Simulation summary

## cubic La<sub>4</sub>Pb<sub>3</sub> (No. 220)
r2SCAN results
shear modulus: 26.9 GPa
E: 67.6 GPa
Poisson ratio (ν): 0.26
mass density: 7.98 g/cm^3
bulk modulus of elasticity: 46.5 GPa
universal anisotropy index (5G_V/G<sub>R</sub> + K<sub>V</sub>/K<sub>R</sub> − 6): 0.26

## orthorhombic Y<sub>6</sub>AgGa<sub>2</sub> (No. 71)
r2SCAN results
shear modulus: 36.0 GPa
E: 89.0 GPa
Poisson ratio (ν): 0.23
mass density: 5.31 g/cm^3
bulk modulus of elasticity: 55.8 GPa
universal anisotropy index (5G_V/G<sub>R</sub> + K<sub>V</sub>/K<sub>R</sub> − 6): 0.17

## rhombohedral Cs<sub>4</sub>PbCl<sub>6</sub> (No. 167)
r²SCAN+rVV10 results
shear modulus: 8.8 GPa
E: 22.4 GPa
Poisson ratio (ν): 0.27
mass density: 3.89 g/cm^3
bulk modulus of elasticity: 16.3 GPa
universal anisotropy index (5G_V/G<sub>R</sub> + K<sub>V</sub>/K<sub>R</sub> − 6): 0.25
experimental value: bulk modulus 13.2 GPa (trigonal phase I, single crystal, 300 K, high-pressure single-crystal X-ray diffraction)

## triclinic La<sub>2</sub>FeGeO<sub>6</sub> (No. 2)
r²SCAN+U results
shear modulus: 60.2 GPa
E: 161 GPa
Poisson ratio (ν): 0.34
mass density: 6.89 g/cm^3
bulk modulus of elasticity: 162 GPa
universal anisotropy index (5G_V/G<sub>R</sub> + K<sub>V</sub>/K<sub>R</sub> − 6): 0.26

## orthorhombic La<sub>2</sub>Au<sub>3</sub>Si (No. 25)
r2SCAN results
shear modulus: 22.1 GPa
E: 61.0 GPa
Poisson ratio (ν): 0.38
mass density: 10.4 g/cm^3
bulk modulus of elasticity: 72.3 GPa
universal anisotropy index (5G_V/G<sub>R</sub> + K<sub>V</sub>/K<sub>R</sub> − 6): 1.7

## monoclinic La<sub>2</sub>MgZrO<sub>6</sub> (No. 14)
r2SCAN results
shear modulus: 77.2 GPa
E: 197 GPa
Poisson ratio (ν): 0.28
mass density: 6.13 g/cm^3
bulk modulus of elasticity: 148 GPa
universal anisotropy index (5G_V/G<sub>R</sub> + K<sub>V</sub>/K<sub>R</sub> − 6): 0.13

## MnP2O7 (P21/c)
r²SCAN+U results
shear modulus: 60.6 GPa
E: 148 GPa
Poisson ratio (ν): 0.22
mass density: 3.29 g/cm^3
bulk modulus of elasticity: 82.8 GPa
universal anisotropy index (5G_V/G<sub>R</sub> + K<sub>V</sub>/K<sub>R</sub> − 6): 1.1

## orthorhombic LaTaN<sub>2</sub> (No. 62)
r2SCAN results
shear modulus: 121 GPa
E: 304 GPa
Poisson ratio (ν): 0.26
mass density: 10.3 g/cm^3
bulk modulus of elasticity: 206 GPa
universal anisotropy index (5G_V/G<sub>R</sub> + K<sub>V</sub>/K<sub>R</sub> − 6): 0.17

## tetragonal TiMnIr<sub>2</sub> (No. 123)
r2SCAN results
shear modulus: 110 GPa
E: 286 GPa
Poisson ratio (ν): 0.30
mass density: 14.1 g/cm^3
bulk modulus of elasticity: 233 GPa
universal anisotropy index (5G_V/G<sub>R</sub> + K<sub>V</sub>/K<sub>R</sub> − 6): 0.88

## monoclinic Ca<sub>6</sub>MgAg<sub>5</sub> (No. 10)
r2SCAN results
shear modulus: 12.6 GPa
E: 33.9 GPa
Poisson ratio (ν): 0.35
mass density: 4.29 g/cm^3
bulk modulus of elasticity: 36.5 GPa
universal anisotropy index (5G_V/G<sub>R</sub> + K<sub>V</sub>/K<sub>R</sub> − 6): 0.08

## orthorhombic Sr<sub>2</sub>InBi<sub>2</sub> (No. 36)
r²SCAN+rVV10 results
shear modulus: 15.6 GPa
E: 39.7 GPa
Poisson ratio (ν): 0.27
mass density: 6.63 g/cm^3
bulk modulus of elasticity: 26.5 GPa
universal anisotropy index (5G_V/G<sub>R</sub> + K<sub>V</sub>/K<sub>R</sub> − 6): 0.57

## cubic Tl<sub>3</sub>VSe<sub>4</sub> (No. 217)
r²SCAN+rVV10 results
shear modulus: 8.8 GPa
E: 24.0 GPa
Poisson ratio (ν): 0.36
mass density: 7.05 g/cm^3
bulk modulus of elasticity: 27.8 GPa
universal anisotropy index (5G_V/G<sub>R</sub> + K<sub>V</sub>/K<sub>R</sub> − 6): 2.2

## monoclinic BaAgInTe<sub>3</sub> (No. 11)
r²SCAN+rVV10 results
shear modulus: 8.8 GPa
E: 24.3 GPa
Poisson ratio (ν): 0.38
mass density: 5.84 g/cm^3
bulk modulus of elasticity: 31.8 GPa
universal anisotropy index (5G_V/G<sub>R</sub> + K<sub>V</sub>/K<sub>R</sub> − 6): 6.4

## monoclinic Ti<sub>2</sub>IrTe<sub>6</sub> (No. 12)
r²SCAN+rVV10 results
shear modulus: 17.0 GPa
E: 43.1 GPa
Poisson ratio (ν): 0.27
mass density: 7.17 g/cm^3
bulk modulus of elasticity: 28.1 GPa
universal anisotropy index (5G_V/G<sub>R</sub> + K<sub>V</sub>/K<sub>R</sub> − 6): 2.1

## Ba2Cu3AuAs4 (P-4m2)
r2SCAN results
shear modulus: 32.3 GPa
E: 84.7 GPa
Poisson ratio (ν): 0.31
mass density: 7.71 g/cm^3
bulk modulus of elasticity: 74.9 GPa
universal anisotropy index (5G_V/G<sub>R</sub> + K<sub>V</sub>/K<sub>R</sub> − 6): 0.47

## monoclinic SrAg<sub>2</sub>GaF<sub>8</sub> (No. 10)
r2SCAN results
shear modulus: 11.8 GPa
E: 32.5 GPa
Poisson ratio (ν): 0.38
mass density: 5.13 g/cm^3
bulk modulus of elasticity: 32.7 GPa
universal anisotropy index (5G_V/G<sub>R</sub> + K<sub>V</sub>/K<sub>R</sub> − 6): 30

## rhombohedral Zr<sub>5</sub>C<sub>4</sub>O (No. 166)
r2SCAN results
shear modulus: 154 GPa
E: 374 GPa
Poisson ratio (ν): 0.22
mass density: 6.67 g/cm^3
bulk modulus of elasticity: 218 GPa
universal anisotropy index (5G_V/G<sub>R</sub> + K<sub>V</sub>/K<sub>R</sub> − 6): 0.03

## hexagonal potassium hexafluorogermanate (No. 186)
r2SCAN results
shear modulus: 15.2 GPa
E: 38.8 GPa
Poisson ratio (ν): 0.27
mass density: 3.38 g/cm^3
bulk modulus of elasticity: 28.6 GPa
universal anisotropy index (5G_V/G<sub>R</sub> + K<sub>V</sub>/K<sub>R</sub> − 6): 0.03
experimental value: K2GeF6 (hexagonal): density 3.32 g/cm³

## rhombohedral Cs<sub>2</sub>Zr(IO<sub>3</sub>)<sub>6</sub> (No. 148)
r2SCAN results
shear modulus: 19.5 GPa
E: 46.2 GPa
Poisson ratio (ν): 0.18
mass density: 4.86 g/cm^3
bulk modulus of elasticity: 24.0 GPa
universal anisotropy index (5G_V/G<sub>R</sub> + K<sub>V</sub>/K<sub>R</sub> − 6): 0.70

## orthorhombic MgIr<sub>2</sub>B<sub>2</sub> (No. 70)
r2SCAN results
shear modulus: 55.7 GPa
E: 152 GPa
Poisson ratio (ν): 0.36
mass density: 10.4 g/cm^3
bulk modulus of elasticity: 172 GPa
universal anisotropy index (5G_V/G<sub>R</sub> + K<sub>V</sub>/K<sub>R</sub> − 6): 3.0

## triclinic RuW<sub>2</sub>Se<sub>4</sub> (No. 2)
r2SCAN results
shear modulus: 33.1 GPa
E: 81.3 GPa
Poisson ratio (ν): 0.23
mass density: 8.56 g/cm^3
bulk modulus of elasticity: 49.8 GPa
universal anisotropy index (5G_V/G<sub>R</sub> + K<sub>V</sub>/K<sub>R</sub> − 6): 1.9

## cubic MgZrRhIn (No. 216)
r2SCAN results
shear modulus: 49.6 GPa
E: 131 GPa
Poisson ratio (ν): 0.32
mass density: 7.70 g/cm^3
bulk modulus of elasticity: 124 GPa
universal anisotropy index (5G_V/G<sub>R</sub> + K<sub>V</sub>/K<sub>R</sub> − 6): 2.4

## orthorhombic Cu<sub>3</sub>Te<sub>2</sub>Se (No. 44)
r2SCAN results
shear modulus: 9.9 GPa
E: 28.3 GPa
Poisson ratio (ν): 0.43
mass density: 6.27 g/cm^3
bulk modulus of elasticity: 64.9 GPa
universal anisotropy index (5G_V/G<sub>R</sub> + K<sub>V</sub>/K<sub>R</sub> − 6): 2.2

## Y3MgIr3Zn2 (Amm2)
r2SCAN results
shear modulus: 41.5 GPa
E: 111 GPa
Poisson ratio (ν): 0.34
mass density: 9.51 g/cm^3
bulk modulus of elasticity: 113 GPa
universal anisotropy index (5G_V/G<sub>R</sub> + K<sub>V</sub>/K<sub>R</sub> − 6): 0.36